## Ca2SnPbAsP in P4mm, +1% isotropic strain within the (001) plane
HISS results
calculated band gap Eg: 0.0 eV

## C14H14N4O6 in P-1, -1.5% uniaxial strain along [100]
r²SCAN+rVV10 results
mean atomic volume: 9 Å3/atom
experiment: unstrained C14H14N4O6 (P-1): volume 9.12 Å³/atom (100 K, diffraction)

## In6AlSb7 in R3m, -0.75% [1-100] uniaxial strain
BEEF-vdW results
mean atomic volume: 36 Å3/atom

## Li6PO5Cl in F-43m
LDA results
remark: doubtful
reciprocal of the direction-averaged inverse hole effective mass: 2.581 m0

## tetrarooseveltite (bismuth arsenate)
PBEsol results
calculated band gap Eg: 2.8 eV

## C16H10ZnN4O2 in P-1, 1 GPa
r²SCAN+D3(BJ) results
calculated minimum direct band gap: 2.573 eV

## CsMg4SbAs2 in P4/mmm, +2% biaxial strain in the (100) plane, other dimensions held
PBEsol results
strain energy: 3.759 meV per atom
average in-plane stress (σxx + σyy)/2 (tensile > 0): 1.176 GPa

## nickel monosilicide (NiSi) in Pmmn
PBEsol+DMFT results
highest long-lived on-site d-electron moment in the paramagnetic (PM) phase: 0.015 μ_B
max. instantaneous d moment: 0.968 μ_B
quasiparticle mass renormalization: 1.113

## Co3Cu2Pd2Ni in P-4m2
PBEsol+SOC results
DOS within ~0.2 eV of EF: 1.193 states/eV per atom
max. atomic spin moment ms: 1.810 μ_B
largest single-atom μ_orb (magnitude): 0.118 μ_B

## SnTaO3 in C2
PBEsol results
mean atomic volume: 17 Å3/atom
experiment: SnTaO3 (Pm-3m): volume 11.68 Å³/atom (diffraction)

## copper(I) cyanide (CuCN) in P6mm
LDA results
electron effective mass m*: 0.52 m0

## Sn2ZrGe3Se12 in P1
r2SCAN results
calculated minimum direct band gap: 1.530 eV

## PdSiS in Pca21
MACE-MPA-0 (machine-learned potential) results
remark: without LO-TO splitting
highest-frequency Γ mode without LO–TO splitting: 336 1/cm

## Zr4Mo3 in I4/mmm
N12 results
DOS within ~0.2 eV of EF: 1.390 states/eV per atom

## Pb3SeTe2 in Immm
PET-OMAD-S (machine-learned potential) results
ΔEf: -0.4 eV per atom

## CrVZrN3 in P3m1, +0.75% isotropic strain within the (0001) plane
r2SCAN results
magnetization M: 0.7 μB/atom